Simulation summary

According to vdW-DF2, a sheet of Zr2TaSe6 in R-3 (1 layer) has a vacuum work function of 5.34 eV.
According to DFT-r2SCAN, YVO3 in Pnma has an a-axis lattice constant of 5.673 Å, a b of 7.527 Å and a length of lattice vector c of 5.256 Å. As measured, it has a = 5.589, b = 7.55, c = 5.282 Å (diffraction, on the paper's own axes).
According to GAM, a neutral Fe vacancy (VFe) (site 1 of 2) in ZnFePO5 in P-1, triclinic (cell size N_atoms = 32) has a total spin moment per cell of 4 μB and a highest spin moment of any atom of 3.397 μB.
According to DFT-PBEsol, the (010) surface plane of BaAgSbSe3 in P2_1/m, monoclinic (film thickness 4.2 Å) has a surface energy of 0.40 J/m^2.
At the DFT-PBEsol level, Mn2Fe2Co3 in I4/mmm, tetragonal shows a volume of 10.8 Å^3/atom.
At the DFT-HSE06 level, a 2D form of manganese disulphide in P6_3mc, hexagonal (2 monolayers) shows a magnetization M of 1.00 μB per atom.
According to PET-OMAD-S (machine-learned potential), TaWAl6 in Cmmm, orthorhombic has a volume of 15.1 Å^3/atom.
At the BEEF-vdW level, Y incorporated on the La sublattice (YLa) in La2Cu3Ga4Al in P-4m2, tetragonal (1/8 substitution) shows a density of states within about 0.4 eV of the Fermi energy of 0.468 states/eV per atom.